Calculated properties

crystal  space group  system  method  remark  electron affinity χ [eV]  experimental value
CdMgSSe (11-20) surface  P3m1  16.7 Å film  r2SCAN  -  3.9  -
AlN  F-43m  (110) surface, 10.9 Å film  PBE0@PBE  -  2.4  AlN (wurtzite, P63mc): electron affinity = 1.9 eV (298 K)
Al<sub>3</sub>AsNP (11-20) surface  P3m1  7.3 Å film  r2SCAN  -  3.8  -
1T-hafnium diselenide  P-3m1  2D form, 1 layer  rVV10  -  5.0  -
CdCl2-type magnesium dichloride  -  2D form, 2 layers  PBEsol+D3  -  2.5  -
AlN<sub>2</sub>Sc (110) surface  P4/mmm  8.7 Å film  rev-vdW-DF2  -  2.5  -
SnGeO4  -  (100) film, about 10 Å thick ({110} on the underlying tetragonal axes)  LDA  -  7.4  -
rutile germania (101) surface  P4<sub>2</sub>/mnm  7.3 Å film  HSE06@PBE  -  4.8  -
SnSSe  P-3m1  sheet, 3 layers  PBE+D3(BJ)  doubtful  5.4  -
SnSi2  Imm2  (010) surface, 12.4 Å film, hydrogen-capped  HSE06@PBE  -  3.6  -
Ga3AsSb2  I-4m2  (100) surface, 4.2 Å film  r2SCAN  -  4.0  -
GeI<sub>2</sub>Y<sub>2</sub>  R-3m  2D form, 1 layer  LDA  -  4.7  -
gallium(III) arsenide (110) surface  -  8.0 Å film  WC  -  4.0  electron affinity = 4.07 eV (single crystal, (110) face, photoelectric threshold minus gap)
AlGa<sub>2</sub>Sb<sub>3</sub> (010) surface  Imm2  19.5 Å film  PBEsol  -  4.1  -
yttrium orthoaluminate (11-20) surface  R-3c  10.6 Å film  PBE  -  2.5  -
InN<sub>3</sub>Sc<sub>2</sub> (110) surface  I4/mmm  9.1 Å film  LDA  -  3.3  -
AlGa2N3  Imm2  (100) surface, 7.9 Å film  HSE06@PBE  -  3.4  -
BiSbTe3  -  sheet  r2SCAN  -  4.2  -
2H-indium(III) arsenide (11-20) surface  -  8.6 Å film  r2SCAN  -  3.9  InAs (F-43m): electron affinity = 4.9 eV
BiSbI6  -  sheet  HSE06  -  3.7  -
rock-salt BaO  Fm-3m  (110) surface, 9.8 Å film  HSE06@PBE  -  1.1  BaO (Fm-3m): electron affinity = 1.3 eV
GeO<sub>4</sub>Si (100) surface  Pmn2<sub>1</sub>  8.3 Å film  PBEsol  -  5.8  -
cadmium telluride (110) surface  -  4.7 Å film  PBE  -  3.5  CdTe (F-43m): electron affinity = 4.28 eV (p-type)
germanium monosulfide  -  2D form  PBE  -  3.4  -
4H-silicon carbide (10-10) surface  P6<sub>3</sub>mc  10.7 Å film, hydrogen-capped  HSE06@PBE  -  2.0  -
antimony triselenide  Pnma  2D form, 1 layer  rSCAN  -  4.4  Sb2Se3 (Pnma): electron affinity = 4.15 eV
AsGa<sub>3</sub>PSb (11-20) surface  P3m1  4.1 Å film  PBEsol  -  3.8  -
cadmium orthostannate (010) surface  Pbam  10.0 Å film  PBE  -  5.2  -
wurtzite gallium(III) phosphide (10-10) surface  -  6.7 Å film  PBE+D3(BJ)+SOC  -  3.8  GaP (cubic, F-43m): electron affinity = 4 eV
2H-zinc(II) selenide (11-20) surface  -  8.1 Å film  HSE06+D3(BJ)  -  3.3  ZnSe (F-43m): electron affinity = 4.09 eV (approximate value)
beta-GaS  P63/mmc  sheet, 3 layers  PBE+D3(BJ)  -  3.9  -
AlAsGaN (11-20) surface  R3m  5.4 Å film  PBE  -  4.7  -